Simulation summary

| compound | space group | case | functional | result | measured |
|---|---|---|---|---|---|
| As2 Ga4 N1 P1 | P4̄2m | - | DFT-PBEsol | lattice constant a 5.305 Å; unit cell dimension c 5.332 Å; density ρ 5.241 g/cm³; average nearest-neighbor distance ⟨dNN⟩ 2.184 Å | - |
| Ag2 Mn1 O4 Si1 | P3̄m1 | +4.5% biaxial strain in the (0001) plane | PBE+D3(BJ) | lattice constant a 2.887 Å; unit cell dimension c 15.15 Å; density ρ 5.509 g/cm³; average nearest-neighbor distance ⟨dNN⟩ 2.070 Å; shortest Si–X distance (X in the first shell) 1.875 Å; longest Si–X distance (X = first-shell neighbor) 1.875 Å | - |
| Mn2 O3 Sr1 | Cmmm | - | DFT-PBE | lattice constant a 3.988 Å; unit cell dimension b 11.81 Å; unit cell dimension c 3.565 Å; density ρ 4.858 g/cm³; average nearest-neighbor distance ⟨dNN⟩ 2.068 Å | - |
| Nb1 S3 Te1 W1 | P3m1 | +0.8% biaxial strain in the (0001) plane | PBE+D3(BJ) | lattice constant a 3.256 Å; unit cell dimension c 12.69 Å; density ρ 7.136 g/cm³; average nearest-neighbor distance ⟨dNN⟩ 2.497 Å; shortest W–X distance (X in the first shell) 2.430 Å; longest W–X distance (X = first-shell neighbor) 2.430 Å | - |
| Hf5 N7 Zr2 | C2/m | -1% biaxial strain in the (010) plane | DFT-PBE | lattice constant a 13.91 Å; unit cell dimension b 3.245 Å; unit cell dimension c 7.819 Å; density ρ 11.90 g/cm³; average nearest-neighbor distance ⟨dNN⟩ 2.246 Å; shortest Hf–X distance (X in the first shell) 2.229 Å | - |
| S4 Se2 Sn2 Ti1 | P3̄m1 | +1.6% biaxial strain in the (0001) plane | PBE+D3(BJ) | lattice constant a 3.696 Å; unit cell dimension c 17.19 Å; density ρ 4.666 g/cm³; average nearest-neighbor distance ⟨dNN⟩ 2.580 Å; shortest Sn–X distance (X in the first shell) 2.593 Å; longest Sn–X distance (X = first-shell neighbor) 2.690 Å | - |
| tetragonal potassium hexachlorostannate | - | - | DFT-PBE | lattice constant a 7.201 Å; unit cell dimension c 10.53 Å; density ρ 2.490 g/cm³; average nearest-neighbor distance ⟨dNN⟩ 2.664 Å; shortest Sn–X distance (X in the first shell) 2.473 Å; longest Sn–X distance (X = first-shell neighbor) 2.479 Å | a = 7.058, c = 9.978 Å (diffraction); K2SnCl6 (cubic, Fm-3m): density = 2.71 g/cm³ |
| Co1 Nb1 O8 Sr4 | Cmmm | - | PBE+U | lattice constant a 5.517 Å; unit cell dimension b 12.79 Å; unit cell dimension c 5.499 Å | - |
| Pt2Mo-type VNi2 | Immm | +1.5% uniaxial strain along [100] | DFT-PBEsol | lattice constant a 2.535 Å; unit cell dimension b 3.477 Å; unit cell dimension c 7.519 Å; density ρ 8.438 g/cm³; average nearest-neighbor distance ⟨dNN⟩ 2.486 Å; shortest V–X distance (X in the first shell) 2.493 Å | VNi2 (Immm): a = 2.559, b = 3.549, c = 7.641 Å (diffraction, on the paper's own axes) |
| B1 Si2 V1 | R3m | at 8 GPa | DFT-PBE | lattice constant a 2.953 Å; unit cell dimension c 18.85 Å; density ρ 4.128 g/cm³; average nearest-neighbor distance ⟨dNN⟩ 2.196 Å; shortest B–X distance (X in the first shell) 2.069 Å; longest B–X distance (X = first-shell neighbor) 2.119 Å | - |
| ordered TiSi₀.₅Ge₀.₅ | Pmmm | +1.2% biaxial strain in the (100) plane | DFT-PBE | lattice constant a 3.628 Å; unit cell dimension b 3.836 Å; unit cell dimension c 4.500 Å; density ρ 5.209 g/cm³; average nearest-neighbor distance ⟨dNN⟩ 2.640 Å; shortest Si–X distance (X in the first shell) 2.640 Å | - |
| α-cobalt | P6₃/mmc | +3.6% biaxial strain in the (0001) plane | DFT-PBEsol | lattice constant a 2.543 Å; unit cell dimension c 3.882 Å; density ρ 9.003 g/cm³; average nearest-neighbor distance ⟨dNN⟩ 2.434 Å; shortest Co–X distance (X in the first shell) 2.434 Å; longest Co–X distance (X = first-shell neighbor) 2.543 Å | unstrained Co (hcp, P63/mmc): a = 2.507 Å (bulk); unstrained Co (α, hexagonal, P63/mmc): density = 8.9 g/cm³ |
| gallium selenide (GaSe) | - | two-dimensional (2D) nanosheet | DFT-PBEsol | lattice constant a 3.739 Å; average nearest-neighbor distance ⟨dNN⟩ 2.445 Å; geometric thickness (center to center of the outermost atoms) 4.785 Å | - |
| Hf2 Mo3 N6 W1 | P3m1 | at 3 GPa | DFT-r2SCAN | lattice constant a 2.915 Å; unit cell dimension c 17.14 Å; density ρ 12.02 g/cm³; average nearest-neighbor distance ⟨dNN⟩ 2.198 Å; shortest W–X distance (X in the first shell) 2.185 Å; longest W–X distance (X = first-shell neighbor) 2.198 Å | - |
| GaAl2PAs2 | P3m1 | +1.5% biaxial strain in the (0001) plane | DFT-PBE | lattice constant a 4.063 Å; unit cell dimension c 9.734 Å; density ρ 3.634 g/cm³; average nearest-neighbor distance ⟨dNN⟩ 2.445 Å; shortest As–X distance (X in the first shell) 2.482 Å; longest As–X distance (X = first-shell neighbor) 2.491 Å | - |
| wurtzite indium antimonide | - | - | DFT-PBE | lattice constant a 4.662 Å; unit cell dimension c 7.670 Å; density ρ 5.443 g/cm³; average nearest-neighbor distance ⟨dNN⟩ 2.860 Å | InSb (F-43m): density = 5.775 g/cm³ (298 K); InSb (P63mc): a = 4.571, c = 7.522 Å (nanostructure, X-ray diffraction) |
| Cs2 Li2 O4 Si1 | P1̄ | -1.2% biaxial strain in the (100) plane | DFT-PBE | lattice constant a 5.636 Å; unit cell dimension b 5.733 Å; unit cell dimension c 9.404 Å; density ρ 4.190 g/cm³; average nearest-neighbor distance ⟨dNN⟩ 2.017 Å; shortest O–X distance (X in the first shell) 1.638 Å | Cs2 Li2 O4 Si1 (P-1): a = 5.581 Å (powder, Guinier-Simon X-ray diffraction, on the paper's own axes) |
| HfSnSe4 | P-4m2 | - | DFT-PBEsol | lattice constant a 4.553 Å; unit cell dimension c 7.036 Å; density ρ 6.981 g/cm³; average nearest-neighbor distance ⟨dNN⟩ 2.647 Å; shortest Hf–X distance (X in the first shell) 2.594 Å; longest Hf–X distance (X = first-shell neighbor) 2.594 Å | - |
| Bi2 Li1 Nb1 O6 | Pm | +3% biaxial strain in the (010) plane | DFT-PBEsol | lattice constant a 5.549 Å; unit cell dimension b 3.654 Å; unit cell dimension c 8.284 Å; density ρ 6.124 g/cm³; average nearest-neighbor distance ⟨dNN⟩ 2.027 Å; shortest Li–X distance (X in the first shell) 1.958 Å | - |
| Re1 S2 Se2 Sn1 | P3m1 | at 1.5 GPa | PBE+D3(BJ) | lattice constant a 3.472 Å; unit cell dimension c 11.65 Å; density ρ 7.199 g/cm³; average nearest-neighbor distance ⟨dNN⟩ 2.537 Å; ⟨d⟩ from the Sn site to its 6 NNs 2.634 Å | - |
| B3 titanium carbide | - | - | DFT-PBEsol | lattice constant a 4.685 Å; density ρ 3.867 g/cm³; average nearest-neighbor distance ⟨dNN⟩ 2.029 Å | TiC (cubic, Fm-3m): density = 4.94 g/cm³ (single crystal, 298 K) |
| perovskite neodymium manganite | - | - | PBE+U | lattice constant a 5.948 Å; unit cell dimension b 7.648 Å; unit cell dimension c 5.475 Å | a = 5.429, b = 5.844 Å (orthorhombic perovskite (O'), 300 K, Pbnm setting, X-ray powder diffraction refinement, on the paper's own axes) |
| Ge1 N4 Si2 | Imma | +0.8% biaxial strain in the (001) plane | DFT-PBEsol | lattice constant a 5.629 Å; unit cell dimension b 5.649 Å; unit cell dimension c 7.868 Å; density ρ 4.907 g/cm³; average nearest-neighbor distance ⟨dNN⟩ 1.832 Å; shortest Ge–X distance (X in the first shell) 1.970 Å | - |
| rutile manganese dioxide | - | -1.2% biaxial strain in the (001) plane | DFT-PBEsol | lattice constant a 4.318 Å; unit cell dimension c 2.854 Å; density ρ 5.425 g/cm³; average nearest-neighbor distance ⟨dNN⟩ 1.856 Å; shortest O–X distance (X in the first shell) 1.856 Å; longest O–X distance (X = first-shell neighbor) 1.863 Å | unstrained MnO2 (pyrolusite, P42/mnm): a = 4.388, c = 2.865 Å (298 K, X-ray diffraction), density = 5 g/cm³ |